DFT results

Within rev-vdW-DF2, Ni3Cl5Br in Cm, no. 8 is found to have a largest spin moment on one atom of 1.423 μB.
MgZn2S2Se (11-20) in P3m1, no. 156 (d_slab = 5.9 Å) was studied in DFT (PBEsol), where its mean distance to the nearest neighbour equals 2.313 Å, its distance between the film's outermost nuclei equals 4.344 Å and its shortest distance between two atoms equals 2.243 Å.
Within DFT (LDA), 4H-Ag (0001) in P6_3/mmc, no. 194 (d_slab = 4.7 Å) is found to have a surface energy of 1.17 J/m2. Experiment gives Ag (Fm-3m) a mean surface energy of 1.14 J/m² (crystal-vapour).
Within RPBE, RbZnBr3 in P6_3/mmc, no. 194 (remark: doubtful) is found to have a hole mass (harmonic mean over directions) of 1.587 m_e.
Within DFT (PBEsol), orthorhombic PbCl2 (010) (d_slab = 9.0 Å) is found to have a computed smallest direct gap of 3.482 eV. Experiment gives PbCl2 (Pnma) a band gap of 4.86 eV (probably a direct gap, at an unstated temperature, from optical spectra, on microcrystals embedded in NaCl).
ordered Ga0.5Al0.5N (11-20) in P3m1, no. 156 (d_slab = 9.4 Å) was studied in DFT (PBEsol), where its surface energy equals 2.12 J/m2.
N-phase NaNbO3 (11-20) (d_slab = 5.5 Å) was studied in DFT (PBEsol), where its mean distance to the nearest neighbour equals 1.970 Å, its distance between the film's outermost nuclei equals 4.332 Å and its shortest distance between two atoms equals 1.780 Å.
The (100) surface of FeNiB2 in Pmn21 (7.7 Å film) was studied in DFT (r2SCAN) (remark: doubtful), where its work function equals 5.13 eV.